Crystal	Symmetry	Method	Result	expt.
YAlO3	Imma	r²SCAN shifted to the HSE06 gap	static index of refraction (electronic only) 1.92; high-frequency dielectric constant 3.68; real refractive index (589 nm) 1.94; long-wavelength birefringence 0.055; birefringence at a wavelength of 589 nm 0.058; Abbe's number 57	YAlO3 (Pnma): refractive index 1.938 (at 589 nm), size of the birefringence 0.017 (single crystal, at 589 nm); YAlO3 (orthorhombic distorted perovskite (Pbnm), Pnma): electronic permittivity 3.7 (single crystal, along c, 300 K, spectroscopic ellipsometry)
Ni2BaAs4	Fddd	DFT-r2SCAN	unscreened Drude plasma frequency ħω_p 2.55 eV; minimum unscreened plasma energy over polarizations 2.33 eV; energy of the lowest plasmon mode 14.92 eV; total solar absorptance of an opaque surface 50 %; daylight transmittance of a 10 nm film 31 %; hyperbolic spectral bandwidth Δ(ħω) 0.00 eV	-
RhHfP	P2_1/m	DFT-HSE06	theoretical energy gap 0.0 eV	-
Bi3AuZr5	P6_3/mcm	DFT-r2SCAN	electric field gradient (EFG) V_zz at bismuth nuclei 7.83 ×10²¹ V/m²; electric field gradient asymmetry η at the bismuth nucleus 0.16; size of the Bi NMR quadrupolar coupling C_Q 79.9 MHz; highest-frequency Bi NQR line 13.3 MHz	-
CsAlPo2	C2/c	r²SCAN+rVV10	size of the Al NMR quadrupolar coupling C_Q 1.30 MHz; highest-frequency Al NQR line 0.377 MHz; electric field gradient (EFG) V_zz at polonium nuclei -62.9 ×10²¹ V/m²; electric field gradient asymmetry η at the polonium nucleus 0.06	-
Ga4AuPd	P4/mmm	DFT-r2SCAN	occupation n_4p per Ga atom 2.0; occupied Ga 4p band centre relative to E_F -3.76 eV	-
Cs2GeSe3	C2/m	r²SCAN+rVV10 shifted to the HSE06 gap	E_onset (direct absorption, α = 1/μm) 2.95 eV; theoretical absorption onset relative to the band gap 0.28 eV; E_onset (direct absorption, α = 10/μm) 3.45 eV; coefficient of direct absorption for 589 nm light 0.00 per μm; theoretical maximum power conversion efficiency of a 0.5 μm thick solar cell from direct absorption 5.1 %	-
trirutile Ta2CoO6	-	r²SCAN+U	bulk elastic modulus 207 GPa	-
PuRb2Br6	P4/mnc	r²SCAN+rVV10	cell volume per atom 35 Å^3/atom	-
MnHfGe	P-62m	DFT-r2SCAN	elastic stiffness C11 220 GPa; elastic stiffness C12 54.2 GPa; elastic stiffness C13 92.0 GPa; elastic stiffness C33 200 GPa; elastic stiffness C44 103 GPa	-
HoFeO3	Pnma	r²SCAN+U	hole mass along the a-axis 2.5 mₑ; m*_h,∥c 2.8 mₑ; hole effective mass along [010] 4.0 mₑ	-
Ir3Hf2Sc	P4/mmm	DFT-r2SCAN	nearest-neighbour Hf–Ir distance 2.79 Å; nearest-neighbour Sc–Ir distance 2.83 Å	-